Calculated properties

HSE predicts that Sr2MnSeO6 (space group I4/m) (remark: not the ground state) has a density of states within about 0.4 eV of the Fermi level of 0.042 states/eV per atom, a spin polarisation near the Fermi level of 89.62 % and a largest spin moment on one atom of 2.963 μB.
r²SCAN predicts that GaAl₂P₂Sb (space group I4̄m2, tetragonal) has a calculated smallest direct gap of 1.356 eV.
r²SCAN predicts that TiO₂ (titanium oxide) (space group Pmmn, orthorhombic) has a volume of 11.4 Å³ per atom. As measured, TiO2 (P42/mnm) has a volume of 10.41 Å³/atom (diffraction).
GGA-PBEsol gives Mo4CuAl3 (space group P3m1) (on the lattice of Ti4CuAl3) a density of states within about 0.2 eV of the Fermi level of 0.868 states/eV per atom.
GGA-PBEsol predicts that intermetallic Sc₂ZrGa (space group Pmmm, orthorhombic) has a lowest optical phonon at the zone centre (negative if imaginary) of 123.1 cm⁻¹.
DFT-LDA gives β-ZnMoO₄ a volume of 10.5 Å³ per atom. Experiment gives ZnMoO4 (P-1) a volume of 14.27 Å³/atom (diffraction).
GGA-PBEsol predicts that intermetallic BaLa₂Pt (space group R3m, rhombohedral) (in the BaLa₂Co lattice) has a density of states within about 0.2 eV of the Fermi level of 1.287 states/eV per atom and a mean Fermi velocity of 2.116 10⁵ m/s.
HISS+SOC predicts that KCP (space group Cc, monoclinic) has a mean electron mass of 0.92 electron masses.